C3H12B5NO10 (P-1): calculated and measured properties

Volume. Calculations give 8.56 Å³/atom with r²SCAN+rVV10. Experiment gives 9.06 Å³/atom (120 K, diffraction).